Computed values

formula  symmetry  system  functional  remark  result  experiment
Li$_2$NaKS$_2$  P4mm, #99  -  HSE06  -  theoretical band gap 3.69 eV  -
GeSi$_5$  I$\bar{4}$m2, #119  external pressure of 3 GPa  GFN1-xTB (tight binding)  -  volume 21.6 A^3/atom  -
BaCaLaNbO6  Cm  -  RPA@r²SCAN  -  E$_f$ -3.20 eV per atom  -
magnesium selenate  Cmcm, #63  -  PBEsol  -  theoretical band gap 2.96 eV  -
quicklime  P6$_3$/mmc, #194  -  PBEsol  -  highest phonon frequency at q = 0 for the cell used in the calculation 520.9 cm^-1  -
BaSrTlTaO6  F-43m  -  r²SCAN  doubtful: the cell and its end members may not have kept one structure  formation energy referenced to the Fm$\bar{3}$m phases of Sr$_2$TlTaO$_6$ and Ba$_2$TlTaO$_6$ 3.066 meV/atom  -
rock salt hafnium mononitride  Fm$\bar{3}$m, #225  -0.8% [111] uniaxial strain  r²SCAN  -  phonon-limited basal-plane resistivity at 300 K 15.23 μΩ·cm; phonon-limited electrical resistivity ρ$_c$ at 300 K 15.51 μΩ·cm; electron-phonon coupling parameter 0.945; electronic mean free path ℓ at 300 K 4.420 nm  unstrained HfN (NaCl type, Fm-3m): resistivity 32 μΩ cm; unstrained HfN (rock-salt, Fm-3m): resistivity 33 μΩ cm (bulk, approximate)
SrBa$_2$O$_3$  Immm, #71  -  PBEsol  -  elastic Debye temperature θ$_D$ 331.9 K  -
Zn$_3$MgSe$_2$Te$_2$  Amm2, #38  -  PET-OMAD-S (machine-learned potential)  without LO-TO splitting  highest phonon wavenumber at q = 0 (without LO–TO splitting) 288 cm^-1  -
Sn$_3$CuO$_4$  Amm2, #38  -  HSE06  -  theoretical band gap 0.00 eV  -
AgY$_2$Cd  P4/mmm, #123  -  HSE06  without LO-TO splitting  highest phonon wavenumber at q = 0 (without LO–TO splitting) 150 cm^-1  -
Pt$_{10}$SiGe  P$\bar{1}$, #2  -  HSE12s  doubtful: the cells may differ in a second way, such as a distortion that only some of them made, so their differences needn't come from the stated change  DOS near E$_F$ (about ±0.4 eV) 0.571 states/eV per atom  -
Sr2CaPbTe4  P2/m  +1.5% uniaxial strain along [001]  MACE-MPA-0 (machine-learned potential)  without LO-TO splitting  highest phonon wavenumber at q = 0 (without LO–TO splitting) 162 cm^-1  -
r-boron monosulfide  -  -  LDA  -  E$_f$ -0.52 eV per atom  -
AlGaPSb  Pmm2, #25  -  PBEsol  -  E$_f$ -0.23 eV per atom  -
Sc2N  P-3m1  -  r²SCAN  -  volume 16.2 A^3/atom  -
W$_2$BiCuO$_8$  P1, #1  -  r²SCAN  -  E$_f$ -1.89 eV per atom  -
SrAgO2  P4/mmm  -  HISS  -  DOS near E$_F$ (about ±0.2 eV) 0.122 states/eV per atom; isotropic shear modulus μ (Hill approximation) 55.26 GPa; Young's modulus (Voigt–Reuss–Hill average) 142.1 GPa; elastic stiffness coefficient c$_{11}$ 286.7 GPa; elastic stiffness coefficient c$_{12}$ 125.6 GPa; elastic stiffness coefficient c$_{13}$ 27.43 GPa  -
CoAl$_3$Ca$_4$O$_{10}$  C2, #5  -  r²SCAN  -  mean Al–neighbor distance (4 nearest neighbors) 1.808 Å; mean Co–neighbor distance (4 nearest neighbors) 1.881 Å  -
Ag$_3$Zr$_6$TiHf$_2$  Cmmm, #65  +3% (001) biaxial strain  PBEsol  -  lowest zone-center optical phonon frequency (negative if imaginary) 74.11 cm^-1  -
scandium sesquisulfide  R$\bar{3}$c, #167  -  HSE06  -  theoretical band gap 2.59 eV  Sc2S3 (Fddd): band gap 2.53 eV (powder, diffuse reflection spectroscopy)
FeSi-type manganese monosilicide  -  +1.5% (001) biaxial strain  PET-OMat-S (machine-learned potential)  -  volume 11.8 A^3/atom  unstrained MnSi (P213): volume 11.82 Å³/atom (diffraction)
CaPb2SnTe4  P2/m  +2.4% uniaxial strain along [001]  r²SCAN  -  lowest zone-center optical phonon frequency (negative if imaginary) -29.58 cm^-1  -
TaRuFe4  F-43m  -  PBEsol  without LO-TO splitting  highest phonon wavenumber at q = 0 (without LO–TO splitting) 398 cm^-1  -
ZnPb4S2Te3  R3m  -  LDA  -  volume 34.7 A^3/atom  -
InTaO4  Cmmm  -  GLLB-SC  -  theoretical band gap 4.91 eV  -
MgZn3O4  Amm2  -  rev-vdW-DF2  -  theoretical band gap 1.26 eV  Mg0.25Zn0.75O (alloy, wurtzite, P63mc): band gap 3.8 eV (film, 300 K, optical absorption)
Al$_4$Fe$_6$MnHf  C2/m, #12  -  PBEsol  -  transverse acoustic velocity v$_T$ in polycrystalline form 3.708 km s⁻¹; elastic Debye temperature θ$_D$ 537.4 K  -
ZnCa$_2$O$_3$  Cc, #9  -  r²SCAN+D4  -  average high-frequency dielectric constant 3.398; directionally averaged long-wavelength refractive index 1.843  -
WNb$_3$S$_8$  C2/m, #12  -  r²SCAN+D3(BJ)  -  volume 18.8 A^3/atom  -
SiGe$_4$C  P3m1, #156  -  HSE06  without LO-TO splitting  highest phonon wavenumber at q = 0 (without LO–TO splitting) 660 cm^-1  -
LiAgO2  Pmna  on the lattice of PdAgO2  HSE12s+SOC  -  theoretical band gap 1.99 eV  -